| crystal | space group | case | experimental value | functional | remark | calculated bandgap energy [eV] |
|---|---|---|---|---|---|---|
| PbSrTi2O6 | Fm-3m | - | Pb0.5Sr0.5TiO3 (alloy): optical gap = 3.55 eV (film) | PW91 | - | 1.87 |
| ZrSi₃O₈ | P4̄m2, tetragonal | - | - | PBEsol | - | 4.75 |
| dolomite-type CdMgC₂O₆ | - | sheared by +5.4% between the [11̄00] and [0001] axes | - | PBE | - | 3.49 |
| titanium bismuth aluminum oxide (Ti₂BiAlO₆) | P4/mmm, tetragonal | pressurized to 10 GPa | - | BLYP | - | 0.00 |
| MgSnN2 | R3m | +3% biaxial strain in the (11-20) plane | unstrained MgSnN2 (alloy, Fm-3m): band gap = 2.3 eV | r2SCAN | - | 0.00 |
| Al₄PN₃ | P4̄3m, cubic | - | - | HSE06 | doubtful: the step to a band edge, which was taken from another method's bands, may not hold here | 0.52 |
| Au2AgIn2 | P3m1 | at 4 GPa | - | PBE+D3(BJ) | - | 0.00 |
| Zn₂Na₂CTe | Pmm2, orthorhombic | - | - | LDA | - | 0.22 |
| AlP | F-43m | on the lattice of AlAs | unstrained AlP (F-43m): band gap = 2.45 eV (300 K, indirect) | GW (G0W0 from PBEsol) | - | 2.48 |
| LaRu2P2 | I4/mmm | +2.4% biaxial strain in the (110) plane | unstrained LaRu2P2 (I4/mmm): band gap = 0 eV (a metal, no gap) | PBEsol | - | 0.00 |
| monoclinic GaAlO3 | C2/m | - | GaAlO3 (alloy, R-3c): band gap = 6.45 eV (film, XPS energy-loss onset) | PBE+D3(BJ) | - | 3.43 |
| In3GaP4 | Cm | - | In0.75Ga0.25P (P63mc): band gap = 1.6 eV (nanostructure, 10 K, photoluminescence assigned to band-to-band emission) | HSE06@PBE | - | 1.31 |
| rubidium potassium mercury oxide (RbKHgO₂) | I4mm, tetragonal | under uniaxial strain of +2.4% in the [001] direction | - | PBE0@PBE | - | 4.21 |
| Ni₆ScAsP₃ | P6̄m2, hexagonal | under uniaxial strain of +2.4% in the [0001] direction | - | r2SCAN | - | 0.00 |
| calcium cadmium fluoride (CaCdF₄) | P4/mmm, tetragonal | under biaxial strain of -0.8% in the (100) plane | - | MS2 | - | 4.37 |
| MoWSe₂Te₂ | P6̄m2, hexagonal | +1% (0001) biaxial strain, out-of-plane dimension fixed | - | LDA | - | 0.29 |
| alarsite (aluminium arsenate) | - | using the AlPO₄ cell parameters | - | HSE06@PBE | - | 6.28 |
| Hg₂Pb₂SeTe₃ | Cm, monoclinic | - | - | PBEsol | - | 0.54 |
| wurtzite copper iodide | - | - | CuI (F-43m): band gap = 2.95 eV (298 K) | PBEsol+U | - | 1.79 |
| zirconium tantalum silicide (ZrTaSi₂) | Pm, monoclinic | - | - | PBE | - | 0.00 |
| osmium sesquisilicide | Pbcn, orthorhombic | under biaxial strain of +3% in the (001) plane | unstrained Os2Si3 (orthorhombic, Pbcn): band gap = 2.3 eV | r2SCAN | - | 1.25 |
| ordered Cs₀.₅Na₀.₅Cl | R3̄m, rhombohedral | +3% (0001) biaxial strain, out-of-plane dimension fixed | - | PW91 | - | 4.49 |
| ordered InSe₀.₇₅S₀.₂₅ | P3m1, trigonal | - | - | HSE06@PBE | - | 1.16 |
| indium gallium arsenide (In₅GaAs₆) | P3m1, trigonal | - | - | B3LYP | doubtful: the run may have ended in a false, metastable or unconverged electronic or spin state | 0.44 |